Computed values

## InAlGaB5N8 (space group Pm), -0.75% biaxial strain in the (001) plane
HSE06@PBE results
calculated bandgap energy: 3.95 eV

## AlCdNb4C2 (space group P-6m2)
PBE results
formation energy per atom: -0.48 eV per atom

## Ta3HfSi4 (space group Pmma)
LDA results
cell parameter a: 3.549 Å
length of lattice vector b: 7.530 Å
c-axis length: 9.347 Å
crystal density: 11.08 g/cm^3
mean NN distance: 2.583 Å
distance from hafnium to the closest atom in its first coordination shell: 2.627 Å

## Pt3Nb5Si8 (space group Pm)
r²SCAN results
avg. 1NN shell distance (Nb site): 2.883 Å

## RuCoNi (space group C2/m)
r²SCAN results
electronic DOS in a window of about ±0.2 eV centered on the Fermi energy: 1.149 states/eV per atom
spin polarization near EF: -26.54 %
max. atomic spin moment ms: 1.936 Bohr magnetons

## CeB6 (space group Pm-3m)
r²SCAN results
remark: doubtful
electronic DOS in a window of about ±0.2 eV centered on the Fermi energy: 0.718 states/eV per atom
spin polarization near EF: 77.03 %

## tetragonal PbTiO3 (space group P4mm)
PBEsol results
min. optical phonon freq. at Γ (imag. as negative): 89.30 cm^-1
orientationally averaged electronic relative permittivity εr,∞: 7.190
long-wavelength refractive index n∞ averaged over polarisation directions: 2.682
optical anisotropy Δn (ne − no): -0.111
observed: electronic permittivity 7 (300 K), refractive index 2.668 (ceramic, at 633 nm, 300 K, ellipsometry)

## MnBr2 (space group C2/m), on the lattice of MnCl2
rVV10 results
G_VRH: 22.05 GPa
Young's modulus (Voigt–Reuss–Hill average): 59.06 GPa
max. atomic spin moment ms: 4.276 Bohr magnetons
ν (Hill average): 0.339
observed: unstrained MnBr2 (trigonal, P-3m1): ordered moment 5 μB (for Mn, 1.35 K)

## rock-salt CaS (space group Fm-3m), +1.5% biaxial strain in the (001) plane, other dimensions held
WC results
calculated smallest valence-to-conduction band gap at the same k-point: 3.095 eV
observed: unstrained CaS (Fm-3m): smallest direct gap 5.34 eV

## Ni3CoGeSi3 (space group Pm)
WC results
electronic DOS in a window of about ±0.2 eV centered on the Fermi energy: 0.278 states/eV per atom

## ordered ZnTe0.25Se0.75 (space group P-43m)
PBEsol results
reciprocal of the direction-averaged inverse hole effective mass: 0.193 m_e
G_VRH: 27.52 GPa
Young's modulus (Voigt–Reuss–Hill average): 71.75 GPa
C11: 84.23 GPa
C12: 49.22 GPa

## WNiPb2O6 (space group Fm-3m), +1% uniaxial strain along [001]
r²SCAN results
net magnetization: 0.20 μ_B/atom

## BiFeCaSrO6 (space group F-43m)
PBE results
net magnetization: 0.29 μ_B/atom

## FeCo2Ni (space group P4/mmm), -1% biaxial strain in the (100) plane
PBEsol results
net magnetization: 1.57 μ_B/atom

## ordered Ca0.5Sr0.5ZrO3 (space group Cmmm)
WC results
V/N: 13.4 A^3/atom

## Co4LuAs2 (space group Pmn21)
PBE results
max. atomic spin moment ms: 0.790 Bohr magnetons